[HSE06+SOC] GaAs/In0.25Ga0.75P on GaAs(001): barrier height for electrons going from GaAs to In0.25Ga0.75P = 0.247 eV, barrier height for holes going from GaAs to In0.25Ga0.75P = 0.367 eV, computed bandgap of GaAs = 1.30 eV, computed bandgap of In0.25Ga0.75P = 1.92 eV
[r2SCAN+rVV10] cubic SrHg (100)/rhombohedral Ba2NF (10-14) interface: minimum interfacial distance = 2.32 Å, interfacial dipole energy = 2.16 eV
[r2SCAN+rVV10 with HSE06 band edges] tetragonal niobium phosphide (101)/rhombohedral cuprous chromite (11-20) contact (remark: this method failed a lab check: a barrier's change between two metals on one substrate): φ_Bn = 1.75 eV, φ_Bp = 1.51 eV
[r2SCAN+rVV10] Cmcm ZrSi(001) on R-3m Cs2O(0001): minimum interfacial distance = 3.60 Å, interfacial dipole energy = 1.92 eV
[r2SCAN with hybrid band edges] 4H-SiC channel with an amorphous Sc0.7B0.3O1.5 dielectric (remark: a learned potential made the glass): valence band offset (barrier for holes) = 2.46 eV
[r2SCAN+rVV10] cubic PtIn2 (111)/orthorhombic InSbS3 (001) interface (remark: this method failed a lab check: work of separation): W_sep = 0.443 J/m2
[r2SCAN+rVV10 with HSE06 band edges] monoclinic zirconium trisulfide (001)/tetragonal Ca4Sb2O (001) junction: barrier height for holes going from ZrS3 to Ca4Sb2O = -1.80 eV, barrier height for electrons going from Ca4Sb2O to ZrS3 = -1.20 eV
[r2SCAN+rVV10] tsumoite (bismuth monotelluride): cell volume per atom = 35.1 A^3/atom; vs observed: volume 33.94 Å³/atom (diffraction)
[r2SCAN+rVV10] tetragonal indium (110)/orthorhombic aluminum tantalate (010) interface: minimum interfacial distance = 2.58 Å, interfacial dipole energy = 0.144 eV
[DFT-r2SCAN] ZnMoN2 (space group P63mc): theoretical density = 7.49 g/cm3, signed distance to the hull of all other phases (positive above) = 8 meV atom⁻¹, energy of cohesion = 4.60 eV per atom
[r2SCAN+rVV10 with HSE06 band edges] cubic nickel (111)/orthorhombic InGaN2 (010) [wurtzite (10-10)] contact (remark: this method failed a lab check: a barrier's change between two metals on one substrate): φ_Bn = 0.119 eV, φ_Bp = 1.48 eV
[HSE06+SOC] In0.75Al0.25As0.3125P0.125Sb0.5625/Hg0.3125Mg0.6875S0.0625Se0.125Te0.8125 on MgSe0.1875Te0.8125(110) (remark: this method failed a lab check: barrier for electrons): barrier height for electrons going from In0.75Al0.25As0.3125P0.125Sb0.5625 to Hg0.3125Mg0.6875S0.0625Se0.125Te0.8125 = 0.498 eV
[r2SCAN+rVV10 with HSE06 band edges] hafnium trisulfide/zirconium triselenide van der Waals heterostructure: barrier height for electrons going from ZrSe3 to HfS3 = -0.0469 eV
[r2SCAN+rVV10] F-43m AlAs(110) on I-42d AgGaS2(101): W_sep = 0.795 J/m2, minimum interfacial distance = 2.26 Å, interfacial dipole energy = 0.247 eV
[r2SCAN+rVV10 with HSE06 band edges] Fm-3m Na2Se(110) on F-43m GaAs(110): barrier height for holes going from Na2Se to GaAs = -1.69 eV, barrier height for electrons going from GaAs to Na2Se = -0.0528 eV
[r2SCAN+rVV10] tetragonal tin (100)/cubic TiRu (110) interface, coincidence cell 2: W_sep = 3.04 J/m2, minimum interfacial distance = 2.73 Å, work function difference (Sn minus TiRu) = -0.571 eV
[r2SCAN+rVV10 with HSE06 band edges] cubic magnesium ditelluride (110)/cubic rubidium hexachlorostannate (110) junction, coincidence cell 2: barrier height for holes going from MgTe2 to Rb2SnCl6 = 2.40 eV, barrier height for electrons going from Rb2SnCl6 to MgTe2 = 0.365 eV
[r2SCAN+rVV10 with HSE06 band edges] titanium nitride (001) in contact with alumina (0001) (corundum type): φ_Bn = 3.03 eV
[r2SCAN+rVV10] orthorhombic calcium chloride (010)/monoclinic boron carbide (010) interface, coincidence cell 2: minimum interfacial distance = 1.82 Å, interfacial dipole energy = 0.652 eV
[DFT-r2SCAN] CdZnTe2 (110) with an aluminum overlayer: interfacial energy σ = 0.812 J/m2
[r2SCAN+rVV10 with HSE06 band edges] orthorhombic Pd3Te2 (010)/tetragonal barium titanate (100) contact (remark: this method failed a lab check: a barrier's change between two metals on one substrate): φ_Bn = 0.702 eV, φ_Bp = 2.58 eV
[r2SCAN+rVV10] orthorhombic tantalum(V) nitride (001)/cubic sodium chloride (100) interface: W_sep = 0.655 J/m2, minimum interfacial distance = 2.37 Å, interfacial dipole energy = 0.378 eV
[r2SCAN+rVV10 with HSE06 band edges] P63/mmc WSe2(0001) on Fm-3m K2SiF6(111): barrier height for holes going from WSe2 to K2SiF6 = 4.76 eV, barrier height for electrons going from K2SiF6 to WSe2 = -4.03 eV
[r2SCAN+rVV10] trigonal titanium disulfide (0001)/cubic barium stannate (100) interface: W_sep = 0.533 J/m2, minimum interfacial distance = 2.80 Å, interfacial dipole energy = 0.0697 eV